DFT results

compound & space group & case & functional & remark & atomic volume [A^3/atom] & experiment \\
\hline
Al2IrCrO8 & Cmmm & - & r2SCAN & - & 9.5 & - \\
tetragonal Ag$_2$Ga$_3$Sc$_6$Sn & I4mm, #107 & - & PBEsol & - & 19.2 & - \\
beta-SeSn & - & - & rev-vdW-DF2 & - & 26.8 & SeSn (Fm-3m): volume 27.27 Å³/atom (diffraction) \\
monoclinic Pb$_3$Se$_4$Sn & C2/m, #12 & at 1 GPa & r2SCAN & - & 28.4 & - \\
tetragonal BiGa$_2$Ir$_4$Nb$_4$Sb & I$\bar{4}$, #82 & - & r2SCAN & - & 19.2 & - \\
MgAg$_2$SiTe$_4$ & I$\bar{4}$2m & uniaxial strain ε = -0.5% along [110] & HSE06 & - & 31.3 & - \\
CoCuAl4O8 & F-43m & - & r2SCAN & - & 9.4 & - \\
monoclinic CuGaMgTe$_3$ & Cm, #8 & - & N12 & - & 29.0 & - \\
Ti3MoCo2Si2Ge & Imm2 & - & PBEsol & - & 13.5 & - \\
hexagonal CSbTi$_2$ & P6$_3$/mmc, #194 & - & PBEsol & - & 14.5 & - \\
monoclinic CdI$_2$O$_2$Sn$_2$ & C2/m, #12 & - & vdW-DF3-opt2 & - & 24.8 & - \\
orthorhombic N$_3$Pb$_3$V & Cmcm, #63 & - & PET-OMat-S (machine-learned potential) & - & 19.5 & - \\
orthorhombic Al$_4$AuNiSr$_2$ & Amm2, #38 & (001) plane strained biaxially by -2% & PBEsol & - & 20.9 & - \\
trigonal Mg$_4$O$_8$SiSn & P3m1, #156 & uniaxial strain ε = +2% along [1$\bar{1}$00] & r2SCAN & - & 11.3 & - \\
tetragonal C$_4$CoCsO$_4$ & I$\bar{4}$, #82 & (001) plane strained biaxially by -0.5% & r2SCAN & - & 18.3 & - \\
tetragonal Ag$_6$CaGe$_2$ & P4/mmm, #123 & (001) plane strained biaxially by +2% & PET-OMat-S (machine-learned potential) & - & 19.9 & - \\
monoclinic CO$_2$ & C2/c, #15 & at 1.5 GPa & LDA & - & 11.9 & CO2 (Pa-3) at ambient pressure: volume 14.82 Å³/atom (150 K, diffraction) \\
orthorhombic CdCu$_3$Mg$_2$Y$_3$ & Amm2, #38 & (001) plane strained biaxially by -2.25% & PET-OMAD-S (machine-learned potential) & - & 20.1 & - \\
monoclinic CdGa$_4$S$_7$ & C2/c, #15 & - & PBEsol & - & 22.5 & - \\
trigonal Hf$_2$Se$_{10}$Sn$_2$Zr & P$\bar{3}$m1, #164 & (0001) plane strained biaxially by -2% & rev-vdW-DF2 & - & 24.9 & - \\
wurtzite AsIn & P6$_3$mc, #186 & uniaxial strain ε = +2% along [0001] & HSE06 & doubtful: the result may have an error that comes from the set-up or the analysis & 28.7 & unstrained AsIn (F-43m): volume 27.79 Å³/atom (diffraction) \\
hexagonal Au$_3$Ni$_2$Y$_3$ & P$\bar{6}$2m, #189 & - & MACE-MPA-0 (machine-learned potential) & - & 20.3 & - \\
orthorhombic Fe$_2$Pd$_3$PtRh$_2$ & Pmmm, #47 & - & PBEsol & - & 13.8 & - \\
In2Se5 & Cc & -2% uniaxial strain along [100] & r2SCAN+D3(BJ) & - & 27.5 & - \\